{"formula": "cubic lithium", "sg": "Fm-3m, no. 225", "xc": "DFT (LDA)", "density of states within about 0.4 eV of the Fermi level [states/eV per atom]": 0.499, "Drude plasma energy (mean over directions) [eV]": 6.773, "resistivity times mean free path, ρλ (mean over directions) [10⁻¹⁶ Ω m²]": 8.972, "observed": "Li (Im-3m): plasma energy 6.4 eV (Drude fit to optical data)"}
{"formula": "trigonal SnGe6Si", "sg": "P3m1, no. 156", "xc": "GFN1-xTB (tight binding)", "density of states within about 0.4 eV of the Fermi level [states/eV per atom]": 0.102}
{"formula": "trigonal ZrPtSe3Te", "sg": "P3m1, no. 156", "case": "neutral Zr(i) defect, 24-atom supercell", "xc": "r²SCAN+D3(BJ)", "density of states within about 0.4 eV of the Fermi level [states/eV per atom]": 0.455}
{"formula": "rhombohedral cadmium nickel oxide (CdNiO2)", "sg": "R-3m, no. 166", "xc": "DFT-PBEsol", "remark": "doubtful", "density of states within about 0.4 eV of the Fermi level [states/eV per atom]": 0.186, "spin polarisation near the Fermi level [%]": -14.78}